Computed values

## GaS (gallium(II) sulfide) (space group R-3m, rhombohedral)
r2SCAN+D3(BJ) results
lattice thermal conductivity (κ_xx + κ_yy + κ_zz)/3 at 300 K: 23.06 W m⁻¹ K⁻¹
lattice contribution to the thermal conductivity normal to the c axis at 300 K: 33.41 W m⁻¹ K⁻¹
average κ_L at 300 K (isotopically pure): 24.32 W m⁻¹ K⁻¹
experiment: GaS (P63/mmc): thermal conductivity = 10 W/(m K) (single crystal, in the basal plane, 295 K, steady-state heat flow)

## ScSbO4 (space group Cmmm), -1.6% uniaxial strain along [010]
PET-OMat-S+D3(BJ) (machine-learned potential) results
lattice thermal conductivity (κ_xx + κ_yy + κ_zz)/3 at 300 K: 30.70 W m⁻¹ K⁻¹
average κ_L at 300 K (isotopically pure): 30.87 W m⁻¹ K⁻¹

## diamond-cubic germanium (space group Fd-3m, cubic)
r²SCAN results
lattice thermal conductivity (κ_xx + κ_yy + κ_zz)/3 at 300 K: 61.58 W m⁻¹ K⁻¹
average κ_L at 300 K (isotopically pure): 69.86 W m⁻¹ K⁻¹
experiment: thermal conductivity = 63 W/(m K) (fcc, 293 K)

## MgZnO2 (space group P-3m1, trigonal), P = 5 GPa
PET-OMat-S+D3(BJ) (machine-learned potential) results
lattice thermal conductivity (κ_xx + κ_yy + κ_zz)/3 at 300 K: 8.440 W m⁻¹ K⁻¹
lattice contribution to the thermal conductivity normal to the c axis at 300 K: 9.339 W m⁻¹ K⁻¹
lattice contribution to the c-axis thermal conductivity at 300 K: 6.641 W m⁻¹ K⁻¹
average κ_L at 300 K (isotopically pure): 8.635 W m⁻¹ K⁻¹